crystal & space group & case & functional & remark & result & measured \\
\hline
TaNbP2 & Pmm2, #25 & -3% biaxial strain in the (001) plane, other dimensions held & DFT-PBEsol & - & mean distance to the closest neighbouring atom 2.465 angstrom; shortest P–X distance (X in the first shell) 2.462 angstrom; longest P–X distance (X = first-shell neighbor) 2.471 angstrom & - \\
Zn2SSe & F-43m, #216 & - & Stillinger-Weber (force field) & - & configurational energy (P-4m2 ordering taken as zero) 2.110 meV/atom & - \\
Zn5SeTe4 & Imm2, #44 & - & TPSS & doubtful: it includes the strain energy of another functional's geometry & formation enthalpy -0.45 eV atom⁻¹ & - \\
W3MoSe8 & Pmm2, #25 & +1.5% biaxial strain in the (010) plane, other dimensions held & vdW-DF-cx & - & calculated E_gap 0.78 eV & - \\
MgZnNBr & R3m, #160 & - & r2SCAN+rVV10 & doubtful & harmonic mean of the directional hole effective masses 0.666 m0 & - \\
hexagonal BN & - & at 2 GPa & rev-vdW-DF2 & - & lattice parameter a 2.505 angstrom; unit-cell edge length c 6.268 angstrom; ρ_calc 2.419 g/cm3; mean distance to the closest neighbouring atom 1.446 angstrom; shortest B–X distance (X in the first shell) 1.446 angstrom; longest B–X distance (X = first-shell neighbor) 1.446 angstrom & BN (hexagonal (layered), P63/mmc) at ambient pressure: a = 2.504, c = 6.661 Å; BN (layered, graphite-like, P63/mmc) at ambient pressure: density 2.25 g/cm³ \\
D022 TiAl3 & I4/mmm & -0.8% uniaxial strain along [110] & DFT-PBE & - & atomic volume 15.8 A^3/atom & - \\
MgSnN2 & R-3m, #166 & - & DFT-PBEsol & - & elastic modulus C13 57.12 GPa; elastic modulus C33 343.2 GPa; elastic modulus C44 101.9 GPa; Hill-averaged Poisson ratio 0.206; longitudinal sound velocity vl (polycrystalline) 7.275 km/s; polycrystalline shear wave velocity 4.426 km/s & - \\
Cs2Pb2Cl3Br3 & P-4m2, #115 & +2% biaxial strain in the (001) plane & DFT-PBEsol & - & calculated Eg (direct) 1.896 eV & unstrained CsPbBr1.5Cl1.5 (alloy, Pnma): band gap 2.6 eV (diffuse reflectance) \\
CoCO3 & R-3c & - & DFT-PBE & - & lowest q = 0 optical phonon frequency ν_opt (minus sign if imaginary) 161.4 cm⁻¹ & - \\
Ga2SbAs & P3m1, #156 & - & DFT-PBEsol & without LO-TO splitting & ω_max(Γ) 249 cm⁻¹ & - \\
hcp Re & P63/mmc, #194 & - & EAM (force field) & - & atomic volume 14.7 A^3/atom & volume 14.71 Å³/atom (diffraction) \\
LaPtAl3 & I4mm & - & DFT (r2SCAN) & - & lowest q = 0 optical phonon frequency ν_opt (minus sign if imaginary) 80.29 cm⁻¹ & - \\
Sn2NS & P4/mmm & - & DFT-PBEsol & - & atomic volume 19.8 A^3/atom & - \\
Cs2Tl2I3Cl3 & R3m, #160 & -0.5% biaxial strain in the (0001) plane & DFT-PBEsol & - & average electron effective mass 0.22 m0 & - \\
BaLaBi & I4/mmm, #139 & - & MACE-MPA-0 (machine-learned potential) & without LO-TO splitting & ω_max(Γ) 84 cm⁻¹ & - \\